First-principles data

compound & space group & system & expt. & functional & result \\
\hline
LaCo$_2$B$_2$ & #139 & -3% biaxial strain in the (001) plane, other dimensions held & unstrained LaCo2B2 (I4/mmm): resistivity = 70 μΩ cm (polycrystal, 300 K, DC four-probe) & GGA-PBEsol & lowest optical phonon at the zone centre (negative if imaginary) 140.2 cm⁻¹; resistivity from phonons at 300 K (in the basal plane) 21.16 μΩ cm; resistivity from phonons at 300 K (along c) 12.32 μΩ cm; electron-phonon coupling constant λ 0.303; electrons' mean free path at 300 K 7.923 nm \\
Cs$_2$TlInF$_6$ & #225 & - & - & GGA-PBEsol & lowest optical phonon at the zone centre (negative if imaginary) -56.09 cm⁻¹ \\